BaCO3 [Pmmn] by HSE06 → atomic volume 13.5 A^3/atom; vs experiment: BaCO3 (Pnma): volume 15.22 Å³/atom (diffraction)